{"compound": "Ni3AgIn2", "space_group": "P-6m2", "method": "PBEsol", "density of states within about 0.2 eV of the Fermi energy [states/eV per atom]": 0.580, "G_VRH [GPa]": 47.69, "isotropic Young's modulus in the Voigt–Reuss–Hill (VRH) scheme [GPa]": 126.6, "elastic constant C11 [GPa]": 196.8, "elastic constant C12 [GPa]": 107.2, "elastic constant C13 [GPa]": 69.66}
{"compound": "α-MoB2", "system": "at 4 GPa", "method": "PBE", "atomic volume [Å³ per atom]": 9, "observed": "MoB2 (P6/mmm) at ambient pressure: volume = 8.14 Å³/atom (diffraction)"}